Task: estimate the HSE06 result for La2Pd2Tl (P4/mbm) (remark: doubtful: it includes the strain energy of another functional's geometry).
Answer: formation energy from the elements -0.95 eV per atom

Q: What does PET-OMat-S+D3(BJ) (machine-learned potential) give for ZnHg2Cd3Te6 (P3m1)?
A: The mean atomic volume is 33.8 Å³ per atom.

Task: estimate the r2SCAN result for PbU (I41/amd).
Answer: mean atomic volume 26.9 Å³ per atom
Measurements on it find a volume of 27.57 Å³/atom (diffraction).

Task: estimate the r2SCAN+D3(BJ)-ATM result for C22H32S4 (P-1).
Answer: mean atomic volume 8.9 Å³ per atom
In experiments on it, the volume is 9.39 Å³/atom (293 K, diffraction).

Q: What does AM05 give for CoIr5 (Amm2) (parallel spin alignment)?
A: The theoretical band gap is 0.00 eV.

Task: estimate the HSE06 result for AlIn3NP3 (P3m1).
Answer: formation energy from the elements -0.20 eV per atom

Q: What does r2SCAN+SOC give for Ce2Ag2O2TeS (Imma)?
A: The density of electronic states g(E) within roughly 0.4 eV on either side of the Fermi level is 0.830 states/eV per atom, the largest on-site spin moment is 0.897 Bohr magnetons and the maximum magnitude of the site-projected orbital moment is 0.130 Bohr magnetons.

Q: What does r2SCAN give for GdOH (R-3m) (-1.5% biaxial strain parallel to (0001))?
A: The reciprocal of the direction-averaged inverse hole effective mass is 0.865 m₀, the largest on-site spin moment is 6.750 Bohr magnetons, the energy difference ΔE with respect to the unstrained lattice is 5.236 meV/atom and the mean in-plane stress σ∥ (positive = tensile) is -4.026 GPa.

Task: estimate the EAM (force field) result for L12 Co3Ti (Pm-3m) (+1.5% [111] uniaxial strain, lateral dimensions fixed).
Answer: energy difference ΔE with respect to the unstrained lattice 2.403 meV/atom and stress along the uniaxial loading direction (positive for tension) 3.983 GPa

Task: estimate the PET-OMat-S (machine-learned potential) result for Au2Nb5 (I4/mmm).
Answer: bulk elastic modulus 166 GPa

Task: estimate the GFN1-xTB (tight binding) result for B5AlN4P2 (R3) ((0001) plane strained biaxially by +1%, remaining dimensions unchanged).
Answer: electron band mass 0.58 m₀

Q: What does r2SCAN give for PtPd2Ti3Ge2Si (Amm2)?
A: The theoretical band gap is 0.00 eV.

Task: estimate the r2SCAN result for PdFeS2 (P-6m2) (uniaxial strain ∥ [0001]: -3%).
Answer: theoretical band gap 0.00 eV

Q: What does HSE12s give for VTiCSi (P-3m1)?
A: The density of electronic states g(E) within roughly 0.2 eV on either side of the Fermi level is 0.314 states/eV per atom.

Q: What does DD-PBE0 give for SnBrI (Pnma) (+1.5% biaxial strain parallel to (001))?
A: The theoretical minimum direct energy gap is 3.216 eV.

Task: estimate the PBEsol result for CrCa3N3 (Cmcm).
Answer: density of electronic states g(E) within roughly 0.4 eV on either side of the Fermi level 0.422 states/eV per atom, spin polarization near the Fermi level 28.85 % and largest on-site spin moment 0.482 Bohr magnetons

Q: What does HSE12s give for Zn4Sn3SiP8 (C2)?
A: The theoretical minimum direct energy gap is 2.028 eV.

Q: What does GFN1-xTB (tight binding) give for titanium (R-3m)?
A: The mean atomic volume is 18.3 Å³ per atom.
When Ti (P63/mmc) is measured, the volume is 17.66 Å³/atom (diffraction).

Task: estimate the LDA result for CaGeSe2 (Fd-3m).
Answer: theoretical minimum direct energy gap 1.731 eV

Task: estimate the PBEsol result for Pd6Ba2GeAs (R-3m).
Answer: lowest optical phonon frequency at Γ (imaginary shown as negative) 42.67 1/cm

Task: estimate the PET-OMAD-S (machine-learned potential) result for Sc4GeSe3 (P2/c).
Answer: formation energy from the elements -1.56 eV per atom

Task: estimate the MACE-MPA-0 (machine-learned potential) result for Ta4BaO6 (P4/mmm).
Answer: lowest optical phonon frequency at Γ (imaginary shown as negative) 62.65 1/cm

Q: What does PBEsol give for CoCa3O (Pm-3m) (remark: doubtful)?
A: The net magnetic moment μ is 0.14 μB/atom.

Q: What does HSE06+D3 give for ZnAs2Te (R3m) (+0.5% biaxial strain in the (0001) plane)?
A: The lattice strain perpendicular to the (0001) planes is -0.309 %.

Q: What does r2SCAN+D3(BJ) give for C6H11NO2 (P-1) (uniaxial strain ∥ [010]: +0.5%)?
A: The longest O–X distance (X = first-shell neighbor) is 1.266 Å.

Q: What does rSCAN give for TaCu5Al4 (P4/mmm)?
A: The density of electronic states g(E) within roughly 0.2 eV on either side of the Fermi level is 0.215 states/eV per atom.

Q: What does HSE06 give for PbMo3Nb3Ge (R3)?
A: The mean atomic volume is 16.7 Å³ per atom.

Task: estimate the HSE06 result for CuRbCs4Sb2 (R-3m) (uniaxial strain ∥ [1-100]: -1%).
Answer: mean atomic volume 44.9 Å³ per atom

Q: What does r2SCAN give for BeHgGe2P4 (Aem2)?
A: The reciprocal of the direction-averaged inverse hole effective mass is 0.214 m₀ and the total-energy difference E − E(ordered I-4) is 27.87 meV/atom.

Q: What does PBEsol give for Ga5In3P5As3 (Pmm2)?
A: The mean atomic volume is 22.9 Å³ per atom.

Task: estimate the HSE06 result for Au3V (Pm-3m) (parallel spin alignment).
Answer: theoretical band gap 0.00 eV

Q: What does HSE06 give for SnAgPd2 (P4/mmm) (remark: without LO-TO splitting)?
A: The highest phonon wavenumber at q = 0 (without LO–TO splitting) is 188 1/cm.